Calculated properties

1. NiVO4 (C2/m): r²SCAN lattice parameter a 11.50 angstrom, unit-cell parameter b 3.674 angstrom, c lattice constant 6.492 angstrom, calculated density 4.399 g cm⁻³, mean nearest-neighbour distance 1.758 angstrom, β (conventional cell) 107.1 °
2. WRuCu (I4mm), +2% biaxial strain in the (110) plane, other dimensions held: r2SCAN+rVV10 mean density of states in a window of roughly ±0.2 eV centred on E_F 0.970 states/eV per atom, Fermi-surface average of v_F 2.060 10⁵ m/s
3. Cr3 Mn1 Se8 (No. 166): rev-vdW-DF2+SOC magnetic moment 0.80 μB/atom
4. L12 CoPt₃, +1.5% strain along the [110] axis, no transverse cell relaxation: GGA-PBEsol max. atomic spin moment m_s 1.935 μB, σ (uniaxial, tension positive) 5.887 GPa [measured: unstrained CoPt3 (Pm-3m): ordered moment 1.64 μB (for Co, polarized neutron diffraction)]